Computed values

* Zr4Co7Si6 (space group Im-3m, no. 229): PBEsol Poisson's ratio (Voigt–Reuss–Hill average) 0.237
* LaNi2P2 (space group I4/mmm, no. 139): r²SCAN+rVV10 (remark: doubtful: it includes the strain energy of another functional's geometry) formation energy -1.1 eV atom⁻¹
* CsK3Na4Se4 (space group P-43m, no. 215): RPBE (remark: doubtful: it includes the strain energy of another functional's geometry) energy of mixing ΔE_mix (reference states: KNaSe and CsNaSe, both in space group F-43m) 7.087 meV atom⁻¹
* SnBiSbTe4 (space group R3m), neutral Te vacancy (next to 3 Sb), 28-atom cell: HSE06 calculated largest eigenvalue gap in the neighborhood of the Fermi level 0.309 eV, calculated E_gap (HOMO-LUMO) 0.309 eV
* In2SeS (space group P-3m1), neutral S vacancy, 32-atom cell: PBE0 calculated largest eigenvalue gap in the neighborhood of the Fermi level 1.624 eV, calculated E_gap (HOMO-LUMO) 1.624 eV
* diamond-cubic germanium(111) surface, 10.0 Å slab, dangling bonds saturated with H: PBE ionization potential 4.5 eV
* Hf3S5Se, nanosheet: PBE ionization potential 6.1 eV
* LaIrNiAs2(100) surface (space group P4/nmm, no. 129), thickness t = 4.4 Å: MACE-MPA-0 (machine-learned potential) surface energy per unit area 0.8 J m-2
* Al4P3As(11-20) surface (space group R3m, no. 160), thickness t = 7.9 Å: PBE+D3 EA 4.4 eV
* Ta2NbSi6 (space group C222, no. 21): MACE-MPA-0 (machine-learned potential) isotropic shear modulus μ (Hill approximation) 154.3 GPa, Hill Young's modulus EH 383.1 GPa, Poisson's ratio (Voigt–Reuss–Hill average) 0.241, polycrystalline longitudinal elastic wave velocity vl 7.557 km s⁻¹, polycrystalline transverse sound velocity 4.415 km s⁻¹, Debye temperature (elastic) 597.5 K
* TiS (titanium monosulfide), (10-10) slab, thickness: approx. 8 Å: revPBE work function Φ 3.8 eV
* Mn3Fe2Pt3Ni4 (space group Pm): PBEsol (remark: not the ground state) density of states within about 0.4 eV of the Fermi energy 1.348 states/eV per atom, spin polarisation in the vicinity of the Fermi level 7.97 %, maximum spin magnetic moment on a single atom 2.982 μB
* Hf2ZrS2Se4 (space group Cm), sheet, 2 layers: SevenNet-0+D3(BJ) (machine-learned potential) cleavage energy 0.4 J m-2
* RuNiAl2 (space group P4/mmm), (110) surface, 8.4 Å film: PBE (remark: doubtful: it includes the strain energy of another functional's geometry) surface energy per unit area 1.9 J m-2
* IrNiSi2(100) surface (space group Pmn21, no. 31), thickness t = 3.5 Å: PBE work function Φ 4.6 eV
* In3GaAl2P6 (space group P3m1, no. 156), neutral P vacancy (site 3 of 6), 36-atom supercell, elemental reference states: PBEsol (remark: doubtful) energy of formation 2.2 eV
* WTiO4(100) surface (space group I-4m2, no. 119), thickness t = 3.9 Å: r2SCAN work function Φ 3.8 eV
* rhodochrosite (manganese carbonate) (space group R-3c, no. 167), Cu-on-Mn substitution, on 1 of 8 sublattice sites: PBEsol lattice parameter a 4.730 Å, cell parameter along the c axis 15.26 Å, average nearest-neighbor distance at the 6-coordinate dopant site 2.161 Å, atomic volume change ΔΩ/Ω0 -1.445 %
* TiSe, (100) film, about 10 Å thick, with S for the outermost Se: HSE06 calculated Eg 0.0 eV
* Fe2B (diiron boride) (space group I4/mcm, no. 140), (101)-oriented surface, thickness t = 8.0 Å: LDA density of states within about 0.2 eV of the Fermi energy 0.785 states/eV per atom, spin polarisation in the vicinity of the Fermi level -30.45 %, maximum spin magnetic moment on a single atom 2.636 μB
* In5N2P3(100) surface (space group Imm2, no. 44), thickness t = 5.8 Å: PBE ionization potential 5.0 eV
* CuCrSe2 (copper chromium diselenide) (space group R3m, no. 160), neutral Se vacancy (6-fold site), supercell size: 28 atoms: LDA average displacement of first-nearest-neighbor atoms away from the defect site -0.303 Å, largest atomic shift in the host crystal 0.696 Å
* wurtzite CdS (space group P63mc), (11-20) surface, 10.5 Å film: PBE0@PBE calculated Eg 3.3 eV; vs experimental value: bulk CdS (P63mc): band gap = 2.42 eV
* V2CB (space group P4/mmm), (110) surface, 4.2 Å film: PBE work function Φ 4.5 eV
* InAl2Sb3 (space group I-4m2), neutral Sb-on-Al antisite, 30-atom cell, from the pure elements: r2SCAN (remark: doubtful) energy of formation 1.8 eV
* HfVO4 (space group Cmmm, no. 65): PBEsol lattice parameter a 6.527 Å, b 6.589 Å, cell parameter along the c axis 3.081 Å
* AgAl5 (space group P2/m), (001) surface, 6.9 Å film: LDA surface energy per unit area 1.0 J m-2
* alpha-GeTe (space group R3m), (11-20) surface, 12.7 Å film: PBE surface energy per unit area 0.2 J m-2
* tetragonal chalcocite (copper(I) sulfide), (001)-oriented surface, thickness t = 13.0 Å: r2SCAN ionization potential 4.6 eV
* Hf2Au (space group I4/mmm, no. 139): WC calculated Eg 0.0 eV
* Eu4Cl5F3 (space group P-43m, no. 215): SevenNet-l3i5 (machine-learned potential) formation energy -2.8 eV atom⁻¹
* Be3ZnSTeSe2(010) surface (space group Cm, no. 8), thickness t = 15.2 Å: r²SCAN+D4 surface energy per unit area 0.8 J m-2